Relaxed structures from a DFT study of InN (P63mc) with O on 6.25% of the N sites (2.0×10²¹ cm⁻³); periodic array of neutral dopants, at the undoped r2SCAN lattice

They can include metastable forms, forms that only their symmetry keeps from distorting, and reference structures, such as a clean host or a free molecule. Many lattices were held, and may come from another functional.

A doped cell (In16N15O), relaxed in r2SCAN on the undoped crystal's lattice:
{"group": "P3m1", "cell": {"a": 7.095, "c": 11.444}, "sites": [["In", "1a", 0, 0, 0.2515], ["In", "1a", 0, 0, 0.7494], ["In", "1b", "1/3", "2/3", 0.0079], ["In", "1b", "1/3", "2/3", 0.4997], ["In", "3d", 0.332, 0.166, 0.0021], ["In", "3d", 0.3327, 0.1664, 0.5002], ["In", "3d", 0.5003, 0.0007, 0.2513], ["In", "3d", 0.504, 0.0079, 0.7496], ["N", "1a", 0, 0, 0.0619], ["N", "1a", 0, 0, 0.5608], ["N", "1b", "1/3", "2/3", 0.3105], ["N", "3d", 0.0011, 0.5005, 0.5623], ["N", "3d", 0.3319, 0.1659, 0.8123], ["N", "3d", 0.3336, 0.1668, 0.3111], ["N", "3d", 0.5001, 0.0003, 0.0603], ["O", "1b", "1/3", "2/3", 0.8127]]}
